Simulation summary

Crystal, Space group, Case, measured, Functional, Remark, Result
VPt2Be, P4/mmm, (001) surface, -, RPBE, -, adsorption energy of CO by RPBE -0.754 eV
DySeF, No. 62, -, -, HSE06+D3, 4f levels left out, theoretical band gap 3.81 eV
Bi3O2Se3, I4/mmm, -, -, r2SCAN+D4, -, net moment 0.00 μB/atom
strontium aluminate (SrAl2O4), No. 4, -, -, DFT (r2SCAN), -, depth of the self-trapped hole's level 2.50 eV; hole self-trapping energy 1.03 eV
ordered Mg0.8Zn0.2Se, No. 156, -, -, r2SCAN+rVV10, -, energy of formation -1.32 eV/atom
La3CuGeS7(10-10), No. 173, -, -, DFT (r2SCAN), -, adsorption energy of whole H2 in r2SCAN -0.14 eV
chalcopyrite copper aluminum disulfide, -, -, "band gap = 3.4 eV, density = 3.47 g/cm³ (chalcopyrite)", HSEsol, -, theoretical least direct gap 3.07 eV; density 3.54 g/cm³; energy above competing phases -78 meV/atom
Pd4Cu3(401), No. 12, -, -, DFT (r2SCAN), perhaps lowered by a distortion, surface energy 1.54 J/m2
SrHf3N4(0001), No. 194, -, -, DFT (r2SCAN), -, surface energy 1.10 J/m2
NaLuTi2O6, No. 31, -, -, G0W0 with spin-orbit coupling, -, theoretical band gap 4.38 eV
Rb2ZnAlF7, Imma, -, -, "a hybrid's calculation of manganese's light (HSE06 ΔSCF on r2SCAN+U's structure, scaled to measurement)", -, energy of Mn²⁺'s emission 2.377 eV
ordered AgGaSe1.5S0.5, No. 5, -, -, hybrid DFT (HSE06), -, theoretical least direct gap 1.76 eV; theoretical band gap with spin-orbit coupling 1.73 eV
Nb3C, Pmmn, (100) surface, -, DFT (r2SCAN), "on (100), next to Nb", barrier to splitting adsorbed H2O in r2SCAN 0.08 eV; energy of H2O's fragments side by side in r2SCAN -3.82 eV; transition-state energy for splitting H2O in r2SCAN -0.798 eV
rock-salt BaSe, Fm-3m, -, "density = 5.02 g/cm³ (cubic, 298 K), cohesive energy = 191 kcal/mol (298 K)", DFT (r2SCAN), -, density 4.89 g/cm³; cohesive energy 4.67 eV/atom
ordered Hf0.75Ti0.25O2, No. 121, -, -, "G0W0 from r2SCAN, before the exciton", -, "theoretical band gap by G0W0, before the exciton 5.65 eV"
ordered Hf0.5Ti0.5O2, No. 18, -, -, DFT (r2SCAN), -, "electronic permittivity 5.52; lowest optical vibration at Γ 102 cm⁻¹; highest vibration at Γ, with the longitudinal shift 800 cm⁻¹"